{"formula": "Pt3Pd", "sg": "Cmmm", "xc": "AM05", "density of states within about 0.2 eV of the Fermi level [states/eV per atom]": 1.819, "mean Fermi velocity [10⁵ m/s]": 3.304}
{"formula": "Au2K3CsP2", "sg": "Pm", "xc": "r²SCAN50", "computed smallest direct gap [eV]": 3.451}
{"formula": "tetragonal Pt2Si", "xc": "DFT-LDA", "remark": "without LO-TO splitting", "top optical phonon [cm⁻¹]": 348}
{"formula": "HfSn3O8", "sg": "Immm", "case": "in the Sn3GeO8 lattice", "xc": "HISS", "computed smallest direct gap [eV]": 5.515}
{"formula": "W6Nb", "sg": "R-3m", "xc": "DFT (PBEsol)", "elastic constant C33 [GPa]": 484.6, "elastic constant C44 [GPa]": 158.1, "Poisson's ratio (Hill average)": 0.291, "longitudinal speed of sound in a polycrystal [km/s]": 5.295, "transverse speed of sound in a polycrystal [km/s]": 2.876, "elastic Debye temperature [K]": 380.0}
{"formula": "Li2O", "sg": "Fm-3m", "case": "under uniaxial strain of +1.5% in the [001] direction", "measured": "Li2O (Fm-3m): static permittivity 8.06 (by infrared reflectivity, on a single crystal)", "xc": "r²SCAN+D4", "static permittivity": 7.0}
{"formula": "Ni4Pt", "sg": "I4/m", "case": "under uniaxial strain of -4.5% in the [110] direction", "xc": "SevenNet-0 (machine-learned potential)", "remark": "without LO-TO splitting", "top optical phonon [cm⁻¹]": 247}
{"formula": "Ta3NbSi2", "sg": "Fmm2", "xc": "DFT (r2SCAN)", "volume [Å³ per atom]": 16.1}
{"formula": "ScYO2S", "sg": "P4mm", "xc": "DFT (PBEsol)", "bulk modulus [GPa]": 107}
{"formula": "Ga3BP4", "sg": "P-4m2", "xc": "DFT (r2SCAN)", "hole mass (harmonic mean over directions) [m_e]": 0.242, "shear modulus (Hill average) [GPa]": 69.47, "Young's modulus (Hill average) [GPa]": 169.7, "elastic constant C11 [GPa]": 199.3, "elastic constant C12 [GPa]": 32.80}
{"formula": "In2MgSe4", "sg": "I-42m", "case": "biaxially strained by +1.6% in the (110) plane", "xc": "PET-MAD-S 1.6 (machine-learned potential)", "lowest optical phonon at the zone centre (negative if imaginary) [cm⁻¹]": 65.46}
{"formula": "PbTiZn2O6", "sg": "R3", "xc": "DFT (r2SCAN)", "remark": "without LO-TO splitting", "top optical phonon [cm⁻¹]": 680}
{"formula": "Al2NP", "sg": "R3m", "xc": "vdW-DF-C09", "lowest optical phonon at the zone centre (negative if imaginary) [cm⁻¹]": 146.5}
{"formula": "Al2Se2Te", "sg": "Immm", "xc": "DFT (r2SCAN)", "density [g/cm³]": 4.697, "mean distance to the nearest neighbour [Å]": 2.573, "lattice constant a [Å]": 3.766, "lattice constant b [Å]": 5.217, "lattice constant c [Å]": 12.22, "mean distance from the Al site to its 6 nearest neighbours [Å]": 2.645}
{"formula": "NbTiGe2Si2", "sg": "F222", "xc": "PET-MAD-S 1.6 (machine-learned potential)", "volume [Å³ per atom]": 15.1}
{"formula": "InGa3N4", "sg": "R3m", "xc": "CAM-B3LYP", "volume [Å³ per atom]": 12.3}
{"formula": "Lu2BaO3", "sg": "P-3m1", "xc": "r²SCAN-L", "volume [Å³ per atom]": 15.5}
{"formula": "ZrPdGa", "sg": "P-6m2", "xc": "DFT (PBEsol)", "volume [Å³ per atom]": 16.7}
{"formula": "TaTiHf2N", "sg": "P4/mmm", "xc": "MS-PBEl", "density of states within about 0.2 eV of the Fermi level [states/eV per atom]": 0.600}
{"formula": "CdMn2TiO6", "sg": "R3", "xc": "MACE-MPA-0 (machine-learned potential)", "shear modulus (Hill average) [GPa]": 52.51, "Young's modulus (Hill average) [GPa]": 141.5, "elastic constant C11 [GPa]": 259.2, "elastic constant C12 [GPa]": 126.7, "elastic constant C13 [GPa]": 98.86, "elastic constant C33 [GPa]": 227.0}
{"formula": "AlIn6N7", "sg": "R3m", "xc": "DFT (r2SCAN)", "remark": "doubtful: two programs disagree under PBEsol", "energy of formation [eV per atom]": -0.24}
{"formula": "RuLa2Se", "sg": "R-3m", "xc": "DFT (PBEsol)", "bulk modulus [GPa]": 72}
{"formula": "Ga3B2Bi5", "sg": "I-4m2", "xc": "PET-OMAD-S (machine-learned potential)", "shear modulus (Hill average) [GPa]": 22.23, "Young's modulus (Hill average) [GPa]": 58.32, "elastic constant C11 [GPa]": 84.57, "elastic constant C12 [GPa]": 27.47, "elastic constant C13 [GPa]": 41.75, "elastic constant C33 [GPa]": 73.28}
{"formula": "Si4GeSn3", "sg": "Cm", "xc": "DFT (PBEsol)", "density of states within about 0.2 eV of the Fermi level [states/eV per atom]": 0.038, "shear modulus (Hill average) [GPa]": 38.71, "Young's modulus (Hill average) [GPa]": 96.81, "Poisson's ratio (Hill average)": 0.250, "Vickers hardness (empirical estimate) [GPa]": 5.846, "longitudinal speed of sound in a polycrystal [km/s]": 5.120}
{"formula": "Zn3MgTe4", "sg": "P-43m", "case": "biaxially strained by +3% in the (110) plane", "measured": "unstrained Zn3MgTe4 (alloy, F-43m): band gap 2.4 eV (UV-vis-NIR transmittance)", "xc": "GW (G0W0 from PBE)", "computed band gap [eV]": 1.81}
{"formula": "OsMgO4", "sg": "P2/c", "xc": "DFT (r2SCAN)", "density [g/cm³]": 7.114, "mean distance to the nearest neighbour [Å]": 1.899, "lattice constant a [Å]": 4.553, "lattice constant b [Å]": 5.593, "lattice constant c [Å]": 5.110, "β of the conventional cell [°]": 92.46}
{"formula": "AlZn3", "sg": "Cmmm", "xc": "AM05", "volume [Å³ per atom]": 14.2}
{"formula": "Cu2NaPSe2S2", "sg": "Fmm2", "xc": "DFT (PBEsol)", "volume [Å³ per atom]": 20.0}
{"formula": "Li3AuPt2", "sg": "P4/mmm", "case": "under 3 GPa", "xc": "r²SCAN+SOC", "density of states within about 0.2 eV of the Fermi level [states/eV per atom]": 0.324}
{"formula": "TlCs4I3Cl2", "sg": "P1", "xc": "DFT (PBEsol)", "transverse speed of sound in a polycrystal [km/s]": 1.088, "elastic Debye temperature [K]": 99.79}
{"formula": "VLiBeO4", "sg": "I-4", "case": "biaxially strained by +1.5% in the (100) plane", "xc": "DD-RSH-CAM", "computed smallest direct gap [eV]": 7.535}
{"formula": "CuO", "sg": "P42/mmc", "xc": "SCAN", "density of states within about 0.2 eV of the Fermi level [states/eV per atom]": 0.533, "mean Fermi velocity [10⁵ m/s]": 3.096}